δ-LiV2O5 (Cmcm): calculated and measured properties

### Volume
| source | value | notes |
|---|---|---|
| expt. | 12.53 Å³/atom | diffraction |
| MACE-MPA-0 (machine-learned potential) | 13.33 Å³/atom | calculated |
| PBE0 | 12.58 Å³/atom | calculated |
| HSE06+D3 | 12.09 Å³/atom | calculated |
| r2SCAN meta-GGA | 12.42 Å³/atom | calculated |
| DFT-LDA | 11.8 Å³/atom | calculated |
| AM05 | 12.61 Å³/atom | calculated |